InAlS3 [Cm], -3% uniaxial strain along [010]
functional: PBE+D3(BJ)
remark: without LO-TO splitting
highest zone-center phonon frequency: 409 cm-1

Rb₂Mg₂SbBi [P4mm]
functional: PET-OMat-S (machine-learned potential)
remark: without LO-TO splitting
highest zone-center phonon frequency: 239 cm-1

WSSe, sheet, +1% uniaxial strain in its plane, at right angles to a shortest lattice vector
functional: Stillinger-Weber (force field)
remark: without LO-TO splitting
highest zone-center phonon frequency: 461 cm-1

hexagonal tungsten carbide [P-6m2], strained +2.4% in shear between [1-100] and [11-20]
functional: rev-vdW-DF2
remark: without LO-TO splitting
highest zone-center phonon frequency: 619 cm-1

MoSSe [P6₃mc], under uniaxial strain of +1.6% in the [1-100] direction, other dimensions fixed
functional: PET-OMat-S+D3(BJ) (machine-learned potential)
remark: without LO-TO splitting
highest zone-center phonon frequency: 436 cm-1
experimental value: MoSSe (P3m1): highest zone-centre phonon = 442 cm⁻¹ (film, 1 layer, 10 K, Raman)

ordered Cd₀.₅Zn₀.₅S [P-4m2], at a pressure of 4.5 GPa
functional: r²SCAN
remark: without LO-TO splitting
highest zone-center phonon frequency: 333 cm-1

LiFe₃ [Pm-3m]
functional: GGA-PBEsol
remark: without LO-TO splitting
highest zone-center phonon frequency: 553 cm-1

ZrSiO4 [I41/amd]
functional: GGA-PBE
remark: without LO-TO splitting
highest zone-center phonon frequency: 971 cm-1
experimental value: highest zone-centre phonon = 1008 cm⁻¹ (zircon, tetragonal, Raman spectroscopy)

HgBr₂ (mercuric bromide) [P4₂/nmc], under biaxial strain of -3% in the (001) plane
functional: r2SCAN+D3(BJ)
remark: without LO-TO splitting
highest zone-center phonon frequency: 175 cm-1

Li₂PTaO₆ [R3]
functional: GGA-PBE
remark: without LO-TO splitting
highest zone-center phonon frequency: 783 cm-1

ScMgKN₂ [P-4m2], under uniaxial strain of +2.4% in the [001] direction, other dimensions fixed
functional: GGA-PBEsol
remark: without LO-TO splitting
highest zone-center phonon frequency: 501 cm-1

In6P5As [C222]
functional: PET-MAD-S 1.6 (machine-learned potential)
remark: without LO-TO splitting
highest zone-center phonon frequency: 324 cm-1